Crystal, Symmetry, Case, measured, Method, Remark, Calculated band gap [eV]
CdSnAs2 (cadmium tin arsenide), R-3m, -, "CdSnAs2 (chalcopyrite, I-42d): band gap = 0.26 eV", RPBE, -, 0.0
InBTeF4, F-43m, "(110) surface, 10.9 Å film", -, PBE, "doubtful: the cells may differ in a second way, such as a distortion that only some of them made, so their differences needn't come from the stated change", 0.5
NaLiTaNbO6, R3, -, -, HSE06@PBE, -, 6.2
ordered Cd0.5Zn0.5Cl2, C2/m, -, -, GLLB-SC, -, 6.1
half-Heusler ScNiSb, F-43m, "(110) surface, 8.5 Å film", bulk ScNiSb (F-43m): band gap = 0.38 eV (Arrhenius fit of resistivity), r²SCAN, -, 0.2
BaTl2, P63/mmc, "(10-10) surface, 4.5 Å film", -, PBEsol, -, 0.0
Cu2O, Pn-3m, "(111) surface, 7.5 Å film", "bulk Cu2O (cuprite, Pn-3m): band gap = 2.17 eV", PBE, -, 0.5
Cs2O6BrCl, Cm, -, -, PBEsol, -, 4.0